{"compound": "NaAg3ZrSe2S2", "space_group": "#35", "method": "TASK", "absorption edge at α = 10 μm⁻¹ [eV]": 3.248, "optical reflectivity at a wavelength of 589 nm [%]": 16.30, "n(589 nm)": 2.354, "imaginary part of the refractive index at 589 nm": 0.000, "n(193 nm)": 1.764, "imaginary part of the refractive index at 193 nm": 1.050}
{"compound": "LaInCu2Te4", "space_group": "P2/m", "system": "on the lattice of YInCu2Te4", "method": "r²SCAN", "absorption edge at α = 10 μm⁻¹ [eV]": 1.382, "optical reflectivity at a wavelength of 589 nm [%]": 36.48, "n(589 nm)": 3.642, "imaginary part of the refractive index at 589 nm": 1.178, "n(193 nm)": 1.486, "imaginary part of the refractive index at 193 nm": 1.947}
{"compound": "VNbO5", "space_group": "#129", "method": "r2SCAN+D3(BJ)", "absorption edge at α = 10 μm⁻¹ [eV]": 2.838, "optical reflectivity at a wavelength of 589 nm [%]": 20.63, "n(589 nm)": 2.664, "imaginary part of the refractive index at 589 nm": 0.014, "n(193 nm)": 2.028, "imaginary part of the refractive index at 193 nm": 1.228}
{"compound": "chalcopyrite silver aluminum selenide", "system": "[001] axis strained by +1%, remaining dimensions unchanged", "method": "r²SCAN", "absorption edge at α = 10 μm⁻¹ [eV]": 3.261, "optical reflectivity at a wavelength of 589 nm [%]": 21.73, "n(589 nm)": 2.741, "imaginary part of the refractive index at 589 nm": 0.116, "n(193 nm)": 2.506, "imaginary part of the refractive index at 193 nm": 1.650, "measured": "unstrained AgAlSe2 (chalcopyrite, I-42d): refractive index 2.47"}
{"compound": "akimotoite (MgSiO3)", "space_group": "R-3", "system": "+3% biaxial strain in the (11-20) plane, other dimensions held", "method": "r²SCAN", "absorption edge at α = 10 μm⁻¹ [eV]": 7.259, "optical reflectivity at a wavelength of 589 nm [%]": 7.063, "n(589 nm)": 1.724, "imaginary part of the refractive index at 589 nm": 0.000, "n(193 nm)": 1.985, "imaginary part of the refractive index at 193 nm": 0.012, "measured": "unstrained MgSiO3 (clinoenstatite): refractive index 1.66 (at 589 nm, single listed index)"}
{"compound": "CaSnN2", "space_group": "P4/nmm", "system": "on the lattice of CaZrN2", "method": "GGA-PBEsol", "absorption edge at α = 10 μm⁻¹ [eV]": 2.367, "optical reflectivity at a wavelength of 589 nm [%]": 25.07, "n(589 nm)": 2.973, "imaginary part of the refractive index at 589 nm": 0.295, "n(193 nm)": 2.180, "imaginary part of the refractive index at 193 nm": 1.573}
{"compound": "cotunnite hafnium oxide", "system": "uniaxial strain ∥ [010]: +2%", "method": "GGA-PBEsol", "absorption edge at α = 10 μm⁻¹ [eV]": 5.078, "optical reflectivity at a wavelength of 589 nm [%]": 18.05, "n(589 nm)": 2.477, "imaginary part of the refractive index at 589 nm": 0.000, "n(193 nm)": 3.220, "imaginary part of the refractive index at 193 nm": 1.069, "measured": "unstrained HfO2 (phase not stated): refractive index 1.95 (infrared)"}
{"compound": "AlAsSiS", "space_group": "#156", "system": "under biaxial strain of -1% in the (0001) plane", "method": "r2SCAN+D3(BJ)", "absorption edge at α = 10 μm⁻¹ [eV]": 2.947, "optical reflectivity at a wavelength of 589 nm [%]": 26.55, "n(589 nm)": 3.126, "imaginary part of the refractive index at 589 nm": 0.000, "n(193 nm)": 2.531, "imaginary part of the refractive index at 193 nm": 2.200}
{"compound": "Mg3Al2P4", "space_group": "#15", "system": "at 1.5 gigapascals", "method": "mTASK", "absorption edge at α = 10 μm⁻¹ [eV]": 4.151, "optical reflectivity at a wavelength of 589 nm [%]": 20.32, "n(589 nm)": 2.642, "imaginary part of the refractive index at 589 nm": 0.000, "n(193 nm)": 2.781, "imaginary part of the refractive index at 193 nm": 2.669}
{"compound": "Na4AlGaF10", "space_group": "#12", "method": "HSE", "absorption edge at α = 10 μm⁻¹ [eV]": 9.268, "optical reflectivity at a wavelength of 589 nm [%]": 1.808, "n(589 nm)": 1.311, "imaginary part of the refractive index at 589 nm": 0.000, "n(193 nm)": 1.363, "imaginary part of the refractive index at 193 nm": 0.000}
{"compound": "LaAlO3", "space_group": "Pm-3m", "system": "on the lattice of LaGaO3", "method": "HSE", "absorption edge at α = 10 μm⁻¹ [eV]": 5.668, "optical reflectivity at a wavelength of 589 nm [%]": 11.87, "n(589 nm)": 2.051, "imaginary part of the refractive index at 589 nm": 0.000, "n(193 nm)": 2.721, "imaginary part of the refractive index at 193 nm": 0.804, "measured": "unstrained LaAlO3 (phase not stated): refractive index 4.98 (at 299792 nm, at 1 THz)"}
{"compound": "phosphorus trifluoride (PF3)", "space_group": "#40", "method": "HSE06+D3", "absorption edge at α = 10 μm⁻¹ [eV]": 7.559, "optical reflectivity at a wavelength of 589 nm [%]": 2.469, "n(589 nm)": 1.373, "imaginary part of the refractive index at 589 nm": 0.000, "n(193 nm)": 1.550, "imaginary part of the refractive index at 193 nm": 0.000}
{"compound": "BaVSbO6", "space_group": "#149", "method": "r²SCAN", "absorption edge at α = 10 μm⁻¹ [eV]": 2.777, "optical reflectivity at a wavelength of 589 nm [%]": 17.80, "n(589 nm)": 2.460, "imaginary part of the refractive index at 589 nm": 0.007, "n(193 nm)": 1.722, "imaginary part of the refractive index at 193 nm": 1.073}
{"compound": "MgCdAgInS4", "space_group": "#8", "system": "applied [001]–[010] shear of +1.8%", "method": "HSE", "absorption edge at α = 10 μm⁻¹ [eV]": 3.856, "optical reflectivity at a wavelength of 589 nm [%]": 17.01, "n(589 nm)": 2.394, "imaginary part of the refractive index at 589 nm": 0.134, "n(193 nm)": 2.496, "imaginary part of the refractive index at 193 nm": 1.371}
{"compound": "cubic silver phosphate", "system": "under biaxial strain of +2.25% in the (001) plane", "method": "r²SCAN", "absorption edge at α = 10 μm⁻¹ [eV]": 3.919, "optical reflectivity at a wavelength of 589 nm [%]": 12.63, "n(589 nm)": 2.100, "imaginary part of the refractive index at 589 nm": 0.073, "n(193 nm)": 2.007, "imaginary part of the refractive index at 193 nm": 0.981, "measured": "unstrained Ag3PO4 (P-43n): refractive index 1.975 (powder, at 589 nm, grain immersion in index oils)"}
{"compound": "CdSc2SnO6", "space_group": "#146", "system": "uniaxial strain ∥ [0001]: +0.5%", "method": "GGA-PBEsol", "absorption edge at α = 10 μm⁻¹ [eV]": 3.848, "optical reflectivity at a wavelength of 589 nm [%]": 15.58, "n(589 nm)": 2.304, "imaginary part of the refractive index at 589 nm": 0.000, "n(193 nm)": 1.998, "imaginary part of the refractive index at 193 nm": 1.388}
{"compound": "Mg2Zn2S2TeSe", "space_group": "#6", "method": "HSE", "absorption edge at α = 10 μm⁻¹ [eV]": 4.266, "optical reflectivity at a wavelength of 589 nm [%]": 16.06, "n(589 nm)": 2.338, "imaginary part of the refractive index at 589 nm": 0.001, "n(193 nm)": 2.480, "imaginary part of the refractive index at 193 nm": 1.555}
{"compound": "BaZrO3", "space_group": "I4/mcm", "system": "+4.5% shear strain between [100] and [001]", "method": "optPBE-vdW", "absorption edge at α = 10 μm⁻¹ [eV]": 4.007, "optical reflectivity at a wavelength of 589 nm [%]": 15.44, "n(589 nm)": 2.294, "imaginary part of the refractive index at 589 nm": 0.000, "n(193 nm)": 1.799, "imaginary part of the refractive index at 193 nm": 1.435}
{"compound": "β-beryllium oxide", "system": "+3% biaxial (100) strain at constant perpendicular cell length", "method": "HSE", "absorption edge at α = 10 μm⁻¹ [eV]": 9.290, "optical reflectivity at a wavelength of 589 nm [%]": 5.729, "n(589 nm)": 1.629, "imaginary part of the refractive index at 589 nm": 0.000, "n(193 nm)": 1.735, "imaginary part of the refractive index at 193 nm": 0.000, "measured": "unstrained BeO (hexagonal, P63mc): refractive index 1.72 (at 589 nm)"}
{"compound": "Ta3SBr7", "space_group": "#8", "method": "HSE12", "absorption edge at α = 10 μm⁻¹ [eV]": 1.986, "optical reflectivity at a wavelength of 589 nm [%]": 25.55, "n(589 nm)": 2.765, "imaginary part of the refractive index at 589 nm": 0.826, "n(193 nm)": 2.302, "imaginary part of the refractive index at 193 nm": 0.801}
{"compound": "Ca2ScBiSn2O9", "space_group": "Cmmm", "method": "r²SCAN", "absorption edge at α = 10 μm⁻¹ [eV]": 3.374, "optical reflectivity at a wavelength of 589 nm [%]": 15.87, "n(589 nm)": 2.324, "imaginary part of the refractive index at 589 nm": 0.000, "n(193 nm)": 2.148, "imaginary part of the refractive index at 193 nm": 0.931}
{"compound": "hexagonal SrNiO3", "space_group": "P63/mmc", "system": "at 3 GPa", "method": "HSE", "absorption edge at α = 10 μm⁻¹ [eV]": 3.491, "optical reflectivity at a wavelength of 589 nm [%]": 18.69, "n(589 nm)": 2.523, "imaginary part of the refractive index at 589 nm": 0.000, "n(193 nm)": 1.273, "imaginary part of the refractive index at 193 nm": 1.219}
{"compound": "magnesium telluride (MgTe)", "space_group": "#216", "system": "uniaxial strain ∥ [111]: -4.5%", "method": "revPBE0", "absorption edge at α = 10 μm⁻¹ [eV]": 4.935, "optical reflectivity at a wavelength of 589 nm [%]": 14.79, "n(589 nm)": 2.250, "imaginary part of the refractive index at 589 nm": 0.000, "n(193 nm)": 2.285, "imaginary part of the refractive index at 193 nm": 2.628}
{"compound": "KAgC2N2", "space_group": "#166", "method": "HSE", "absorption edge at α = 10 μm⁻¹ [eV]": 4.742, "optical reflectivity at a wavelength of 589 nm [%]": 5.570, "n(589 nm)": 1.618, "imaginary part of the refractive index at 589 nm": 0.000, "n(193 nm)": 1.968, "imaginary part of the refractive index at 193 nm": 0.342, "measured": "KAgC2N2 (P-31c): refractive index 1.63 (at 589 nm, along c, 298 K)"}
{"compound": "Be6CdHgSe8", "space_group": "F-43m", "method": "r2SCAN-L", "absorption edge at α = 10 μm⁻¹ [eV]": 3.214, "optical reflectivity at a wavelength of 589 nm [%]": 23.19, "n(589 nm)": 2.857, "imaginary part of the refractive index at 589 nm": 0.028, "n(193 nm)": 2.623, "imaginary part of the refractive index at 193 nm": 2.368}
{"compound": "Y2SiCrO8", "space_group": "#82", "system": "at 6 gigapascals", "method": "mBJ", "absorption edge at α = 10 μm⁻¹ [eV]": 2.232, "optical reflectivity at a wavelength of 589 nm [%]": 19.71, "n(589 nm)": 2.544, "imaginary part of the refractive index at 589 nm": 0.339, "n(193 nm)": 2.185, "imaginary part of the refractive index at 193 nm": 0.619}
{"compound": "Rb2SnCl4I2", "space_group": "#139", "method": "HSE", "absorption edge at α = 10 μm⁻¹ [eV]": 3.692, "optical reflectivity at a wavelength of 589 nm [%]": 9.397, "n(589 nm)": 1.884, "imaginary part of the refractive index at 589 nm": 0.000, "n(193 nm)": 2.477, "imaginary part of the refractive index at 193 nm": 0.697}
{"compound": "GaAlSTeSe", "space_group": "#1", "method": "GGA-PBEsol", "absorption edge at α = 10 μm⁻¹ [eV]": 2.397, "optical reflectivity at a wavelength of 589 nm [%]": 30.51, "n(589 nm)": 3.464, "imaginary part of the refractive index at 589 nm": 0.106, "n(193 nm)": 1.643, "imaginary part of the refractive index at 193 nm": 2.300}
{"compound": "Fr3CsBrCl3", "space_group": "#38", "method": "r²SCAN", "absorption edge at α = 10 μm⁻¹ [eV]": 5.760, "optical reflectivity at a wavelength of 589 nm [%]": 5.925, "n(589 nm)": 1.643, "imaginary part of the refractive index at 589 nm": 0.000, "n(193 nm)": 2.020, "imaginary part of the refractive index at 193 nm": 0.324}
{"compound": "ScY6GaN8", "space_group": "#156", "method": "r²SCAN", "absorption edge at α = 10 μm⁻¹ [eV]": 2.712, "optical reflectivity at a wavelength of 589 nm [%]": 22.53, "n(589 nm)": 2.777, "imaginary part of the refractive index at 589 nm": 0.270, "n(193 nm)": 2.245, "imaginary part of the refractive index at 193 nm": 1.283}
{"compound": "RuAg2O2F4", "space_group": "#12", "method": "HSE", "absorption edge at α = 10 μm⁻¹ [eV]": 2.049, "optical reflectivity at a wavelength of 589 nm [%]": 34.41, "n(589 nm)": 3.662, "imaginary part of the refractive index at 589 nm": 0.776, "n(193 nm)": 1.727, "imaginary part of the refractive index at 193 nm": 0.461}
{"compound": "RbBaP", "space_group": "F-43m", "system": "on the lattice of KBaP", "method": "GGA-PBEsol", "absorption edge at α = 10 μm⁻¹ [eV]": 1.897, "optical reflectivity at a wavelength of 589 nm [%]": 32.58, "n(589 nm)": 3.470, "imaginary part of the refractive index at 589 nm": 0.779, "n(193 nm)": 1.688, "imaginary part of the refractive index at 193 nm": 1.524}